{"formula": "SrCuAlS₃", "sg": "P2₁/m", "xc": "DFT-r2SCAN", "shear modulus [GPa]": 37.4, "modulus of elasticity in tension [GPa]": 94.5, "Poisson ratio (ν)": 0.26, "crystal density [g cm⁻³]": 3.91, "bulk modulus (K) [GPa]": 64.5, "universal elastic anisotropy index": 0.58}
{"formula": "Mg₃MnO₂(BO₃)₂", "sg": "C2/m", "xc": "r2SCAN+U", "shear modulus [GPa]": 80.2, "modulus of elasticity in tension [GPa]": 205, "Poisson ratio (ν)": 0.28, "crystal density [g cm⁻³]": 3.52, "bulk modulus (K) [GPa]": 154, "universal elastic anisotropy index": 1.1}
{"formula": "LaCo₂Al₁₀", "sg": "Cmcm", "xc": "DFT-r2SCAN", "shear modulus [GPa]": 76.5, "modulus of elasticity in tension [GPa]": 187, "Poisson ratio (ν)": 0.22, "crystal density [g cm⁻³]": 4.28, "bulk modulus (K) [GPa]": 111, "universal elastic anisotropy index": 0.02}
{"formula": "PdTe2", "sg": "Cmc21", "xc": "r2SCAN+rVV10", "shear modulus [GPa]": 14.0, "modulus of elasticity in tension [GPa]": 38.4, "Poisson ratio (ν)": 0.37, "crystal density [g cm⁻³]": 7.81, "bulk modulus (K) [GPa]": 45.7, "universal elastic anisotropy index": 3.4, "lab value": "PdTe2 (CdI2 type, P-3m1): density = 8.29 g/cm³ (polycrystal); PdTe2 (trigonal layered CdI2-type, P-3m1): bulk modulus = 59 GPa (powder, 300 K, high-pressure XRD)"}
{"formula": "Y₂FeNi₃Ge₄", "sg": "P4̄m2", "xc": "DFT-r2SCAN", "shear modulus [GPa]": 53.8, "modulus of elasticity in tension [GPa]": 141, "Poisson ratio (ν)": 0.31, "crystal density [g cm⁻³]": 7.27, "bulk modulus (K) [GPa]": 126, "universal elastic anisotropy index": 0.30}
{"formula": "BaLa2Mn6Si6", "sg": "I4/mmm", "xc": "DFT-r2SCAN", "shear modulus [GPa]": 55.0, "modulus of elasticity in tension [GPa]": 128, "Poisson ratio (ν)": 0.17, "crystal density [g cm⁻³]": 5.18, "bulk modulus (K) [GPa]": 62.5, "universal elastic anisotropy index": 0.57}
{"formula": "Ge₃Si₁₃", "sg": "P1", "xc": "DFT-r2SCAN", "shear modulus [GPa]": 66.7, "modulus of elasticity in tension [GPa]": 161, "Poisson ratio (ν)": 0.21, "crystal density [g cm⁻³]": 2.94, "bulk modulus (K) [GPa]": 92.3, "universal elastic anisotropy index": 0.23}
{"formula": "BaSe3", "sg": "P-421m", "xc": "r2SCAN+rVV10", "shear modulus [GPa]": 23.3, "modulus of elasticity in tension [GPa]": 57.6, "Poisson ratio (ν)": 0.24, "crystal density [g cm⁻³]": 5.51, "bulk modulus (K) [GPa]": 36.5, "universal elastic anisotropy index": 0.62, "lab value": "density = 5.52 g/cm³ (BaS3 type, X-ray powder diffraction)"}
{"formula": "CaTaRh", "sg": "P4/nmm", "xc": "DFT-r2SCAN", "shear modulus [GPa]": 35.2, "modulus of elasticity in tension [GPa]": 91.8, "Poisson ratio (ν)": 0.30, "crystal density [g cm⁻³]": 7.70, "bulk modulus (K) [GPa]": 70.4, "universal elastic anisotropy index": 0.61}
{"formula": "Cu₂NiAsO₆", "sg": "C2/c", "xc": "r2SCAN+U", "shear modulus [GPa]": 64.9, "modulus of elasticity in tension [GPa]": 168, "Poisson ratio (ν)": 0.30, "crystal density [g cm⁻³]": 5.97, "bulk modulus (K) [GPa]": 129, "universal elastic anisotropy index": 1.5}
{"formula": "BaSr₂As", "sg": "R3m", "xc": "r2SCAN+rVV10", "shear modulus [GPa]": 8.1, "modulus of elasticity in tension [GPa]": 20.6, "Poisson ratio (ν)": 0.28, "crystal density [g cm⁻³]": 3.30, "bulk modulus (K) [GPa]": 14.7, "universal elastic anisotropy index": 1.1}
{"formula": "Ba₂PF", "sg": "P3m1", "xc": "r2SCAN+rVV10", "shear modulus [GPa]": 10.7, "modulus of elasticity in tension [GPa]": 28.8, "Poisson ratio (ν)": 0.34, "crystal density [g cm⁻³]": 4.14, "bulk modulus (K) [GPa]": 30.5, "universal elastic anisotropy index": 1.2}
{"formula": "CH8CuN2O5P2", "sg": "C2/c", "xc": "r2SCAN+rVV10", "shear modulus [GPa]": 10.3, "modulus of elasticity in tension [GPa]": 26.9, "Poisson ratio (ν)": 0.31, "crystal density [g cm⁻³]": 2.38, "bulk modulus (K) [GPa]": 19.3, "universal elastic anisotropy index": 4.4}
{"formula": "Ir3S4", "sg": "C2/m", "xc": "DFT-r2SCAN", "shear modulus [GPa]": 96.8, "modulus of elasticity in tension [GPa]": 247, "Poisson ratio (ν)": 0.28, "crystal density [g cm⁻³]": 10.4, "bulk modulus (K) [GPa]": 185, "universal elastic anisotropy index": 0.21}
{"formula": "MgCu₄Zn₂", "sg": "I4/mmm", "xc": "DFT-r2SCAN", "shear modulus [GPa]": 34.1, "modulus of elasticity in tension [GPa]": 93.0, "Poisson ratio (ν)": 0.36, "crystal density [g cm⁻³]": 7.19, "bulk modulus (K) [GPa]": 113, "universal elastic anisotropy index": 1.6}
{"formula": "HfZrNb₄", "sg": "F4̄3m", "xc": "DFT-r2SCAN", "shear modulus [GPa]": 26.7, "modulus of elasticity in tension [GPa]": 75.4, "Poisson ratio (ν)": 0.41, "crystal density [g cm⁻³]": 8.89, "bulk modulus (K) [GPa]": 146, "universal elastic anisotropy index": 0.00}
{"formula": "RhPSe", "sg": "Pmn2₁", "xc": "DFT-r2SCAN", "shear modulus [GPa]": 88.3, "modulus of elasticity in tension [GPa]": 222, "Poisson ratio (ν)": 0.26, "crystal density [g cm⁻³]": 6.94, "bulk modulus (K) [GPa]": 154, "universal elastic anisotropy index": 0.66, "lab value": "RhPSe (pyrite-type derivative): density = 7.26 g/cm³ (298 K, ordered, X-ray density)"}
{"formula": "Ba₂BiMgS₅", "sg": "Cmc2₁", "xc": "r2SCAN+rVV10", "shear modulus [GPa]": 19.2, "modulus of elasticity in tension [GPa]": 50.4, "Poisson ratio (ν)": 0.31, "crystal density [g cm⁻³]": 4.66, "bulk modulus (K) [GPa]": 43.5, "universal elastic anisotropy index": 0.83}
{"formula": "BaCa₂F₆", "sg": "C2/m", "xc": "DFT-r2SCAN", "shear modulus [GPa]": 14.1, "modulus of elasticity in tension [GPa]": 37.9, "Poisson ratio (ν)": 0.34, "crystal density [g cm⁻³]": 3.18, "bulk modulus (K) [GPa]": 40.2, "universal elastic anisotropy index": 6.9}
{"formula": "Y₂Co₃IrP₄", "sg": "P4̄m2", "xc": "DFT-r2SCAN", "shear modulus [GPa]": 95.2, "modulus of elasticity in tension [GPa]": 241, "Poisson ratio (ν)": 0.27, "crystal density [g cm⁻³]": 7.86, "bulk modulus (K) [GPa]": 171, "universal elastic anisotropy index": 0.06}
{"formula": "C₆H₁₂Ga₄O₁₈P₆", "sg": "P1̄", "xc": "r2SCAN+rVV10", "shear modulus [GPa]": 25.7, "modulus of elasticity in tension [GPa]": 63.9, "Poisson ratio (ν)": 0.24, "crystal density [g cm⁻³]": 2.83, "bulk modulus (K) [GPa]": 37.6, "universal elastic anisotropy index": 1.0}
{"formula": "HfCu₅Al₇", "sg": "Imm2", "xc": "DFT-r2SCAN", "shear modulus [GPa]": 82.2, "modulus of elasticity in tension [GPa]": 204, "Poisson ratio (ν)": 0.24, "crystal density [g cm⁻³]": 6.23, "bulk modulus (K) [GPa]": 132, "universal elastic anisotropy index": 0.05}
{"formula": "Mg₃₀NiFeO₃₂", "sg": "P4/mmm", "xc": "r2SCAN+U", "shear modulus [GPa]": 131, "modulus of elasticity in tension [GPa]": 311, "Poisson ratio (ν)": 0.19, "crystal density [g cm⁻³]": 3.77, "bulk modulus (K) [GPa]": 168, "universal elastic anisotropy index": 0.12}
{"formula": "SrLuCuS3", "sg": "Cmcm", "xc": "DFT-r2SCAN", "shear modulus [GPa]": 24.4, "modulus of elasticity in tension [GPa]": 65.0, "Poisson ratio (ν)": 0.33, "crystal density [g cm⁻³]": 5.55, "bulk modulus (K) [GPa]": 62.6, "universal elastic anisotropy index": 9.7}